DFT results

orthorhombic ZnGeN2
functional: PBE+D3
remark: doubtful: it includes the strain energy of another functional's geometry
formation energy: -0.4 eV per atom

ordered Li0.5Na1.5O [No. 166]
functional: DFT (PBEsol)
formation energy: -1.1 eV per atom

FeNi3 [No. 59]
functional: DFT (PBEsol)
formation energy: -0.1 eV per atom

WTiZrC [No. 187]
functional: DFT (LDA)
formation energy: -0.2 eV per atom

ordered PbS0.25Se0.25Te0.5 [No. 156]
functional: DFT (PBEsol)
remark: doubtful: it includes the strain energy of another functional's geometry
formation energy: -0.3 eV per atom

Co8MoTaTi2 [No. 156]
functional: DFT (LDA)
remark: doubtful: it includes the strain energy of another functional's geometry
formation energy: -0.2 eV per atom

CuSe [P63/mmc], started as NiAs type
functional: MACE-MPA-0 (machine-learned potential)
remark: doubtful: it includes the strain energy of another functional's geometry
formation energy: 0.0 eV per atom
experiment: CuSe (α, P63/mmc): formation enthalpy = -39.5 kJ/mol (298.15 K, direct synthesis calorimetry)

VPbS3 [No. 221]
functional: r²SCAN+rVV10
remark: doubtful: it includes the strain energy of another functional's geometry
formation energy: -0.6 eV per atom

In3O4 [No. 227]
functional: DFT (PBE)
formation energy: -1.4 eV per atom

Mn3Mg2O5 [No. 12]
functional: PBE+U
formation energy: -2.4 eV per atom

Zn3S2Se [No. 8]
functional: MACE-MPA-0 (machine-learned potential)
formation energy: -0.8 eV per atom

CuCr2S4 [Fd-3m], started as Fd-3m
functional: DFT (PBE)
formation energy: -0.7 eV per atom

CuBa [No. 221]
functional: PBE+SOC
formation energy: 0.1 eV per atom

Al2GaNAs2 [No. 44]
functional: DFT (LDA)
remark: doubtful: it includes the strain energy of another functional's geometry
formation energy: -0.6 eV per atom

TaLiO3 [No. 63]
functional: MACE-MPA-0 (machine-learned potential)
formation energy: -2.7 eV per atom
experiment: TaLiO3 (rhombohedral, R3c): formation enthalpy = -1416 kJ/mol, or -2.935 eV/atom (powder, 298 K, oxide melt solution calorimetry with thermochemical cycle)

Li6SiMoO8 [Pm]
functional: DFT (PBE)
formation energy: -2.3 eV per atom

MoNbN2 [No. 44]
functional: DFT (PBEsol)
formation energy: -1.0 eV per atom

ZrHf2Se6, 2D form
functional: DFT (r2SCAN)
remark: doubtful: it includes the strain energy of another functional's geometry
formation energy: -1.5 eV per atom

ordered Ta0.6Nb0.4C [No. 166]
functional: DFT (PBEsol)
formation energy: -0.7 eV per atom

AlSc2Y3N6 [No. 8]
functional: PET-MAD-S 1.6 (machine-learned potential)
formation energy: -1.9 eV per atom

PbMgAg2 [No. 194]
functional: MACE-MPA-0 (machine-learned potential)
formation energy: 0.1 eV per atom

NbBiCs4Cl12 [No. 164]
functional: DFT (r2SCAN)
remark: doubtful: it includes the strain energy of another functional's geometry
formation energy: -1.8 eV per atom

ordered ReS0.5Se1.5 [No. 8]
functional: DFT (LDA)
remark: doubtful: it includes the strain energy of another functional's geometry
formation energy: -0.4 eV per atom

ZnS [No. 156]
functional: DFT (PBE)
remark: doubtful: it includes the strain energy of another functional's geometry
formation energy: -0.8 eV per atom
experiment: ZnS (phase not stated): formation enthalpy = -202.9 kJ/mol (298 K)

NaAsSe2 [No. 166]
functional: PBEsol+D3(BJ)
formation energy: -0.5 eV per atom

Ta2ReMoP4 [Pmm2]
functional: DFT (r2SCAN)
formation energy: -0.7 eV per atom

MgRe4O8 [R-3m]
functional: MS2
remark: doubtful: it includes the strain energy of another functional's geometry
formation energy: -1.4 eV per atom

Tb3NiGe2 [Pnma]
functional: DFT (PBE)
formation energy: -0.8 eV per atom

Sn3S4Se2 [No. 8]
functional: SevenNet-0 (machine-learned potential)
remark: doubtful: it includes the strain energy of another functional's geometry
formation energy: -0.3 eV per atom

SnAl2 [Pnnm]
functional: PET-OMAD-S (machine-learned potential)
remark: doubtful: it relaxed to a cell whose proportions differ from the given one's by over 8%
formation energy: 0.3 eV per atom

ZnSnPAs [P3m1]
functional: DFT (PBEsol)
formation energy: -0.1 eV per atom

AlCu2Rh [No. 123]
functional: revTPSS
formation energy: -0.4 eV per atom